{"compound": "GaSe", "space_group": "P-6m2", "system": "sheet, 4 layers", "method": "HSE06@PBE", "calculated E_g (direct) [eV]": 1.792, "experiment": "bulk GaSe (P-6m2): smallest direct gap 2.13 eV (10 K, quoted from Cingolani 1988)"}